crystal & space group & lab value & functional & remark & result \\
\hline
NiGeO3 & R-3 & - & r²SCAN+U & - & largest site-resolved magnetic moment 1.70 μB; Js 0.00 T; ferromagnetic stabilization energy relative to the lowest competing magnetic order -2.5 meV per magnetic atom \\
CuF₄Sr & I4/mcm & - & r²SCAN+U & - & largest site-resolved magnetic moment 0.79 μB; Js 0.00 T; ferromagnetic stabilization energy relative to the lowest competing magnetic order -1 meV per magnetic atom \\
antiperovskite Fe₃NRh & - & saturation moment per atom 1.66 μB (powder, saturation magnetisation) & DFT (r2SCAN) & - & largest site-resolved magnetic moment 2.74 μB; Js 1.98 T; absolute DOS spin polarization at EF 78 %; ferromagnetic stabilization energy relative to the lowest competing magnetic order 115.6 meV per magnetic atom \\
MnO₅V₂ & Cmcm & - & r²SCAN+U & - & largest site-resolved magnetic moment 4.10 μB; Js 0.00 T; ferromagnetic stabilization energy relative to the lowest competing magnetic order -7 meV per magnetic atom \\
N₂WZr & P4/mmm & - & DFT (r2SCAN) & the magnetic order is undecided & largest site-resolved magnetic moment 0.21 μB; Js 0.00 T; absolute DOS spin polarization at EF 0.00 %; ferromagnetic stabilization energy relative to the lowest competing magnetic order -1 meV per magnetic atom \\
F₄MnRb & P2₁/c & ordered moment 2.97 μB (for Mn, 1.5 K, neutron powder diffraction) & r²SCAN+U & the magnetic order is undecided & largest site-resolved magnetic moment 3.27 μB; Js 0.51 T; ferromagnetic stabilization energy relative to the lowest competing magnetic order 0.0 meV per magnetic atom \\
Fe₅Ga₂Si & I4/mmm & - & DFT (r2SCAN) & - & largest site-resolved magnetic moment 2.62 μB; Js 0.00 T; absolute DOS spin polarization at EF 0.00 %; ferromagnetic stabilization energy relative to the lowest competing magnetic order -37 meV per magnetic atom \\
B₄CrY & Pbam & - & r²SCAN+rVV10 & - & largest site-resolved magnetic moment 1.63 μB; Js 0.00 T; absolute DOS spin polarization at EF 0.00 %; ferromagnetic stabilization energy relative to the lowest competing magnetic order -219 meV per magnetic atom \\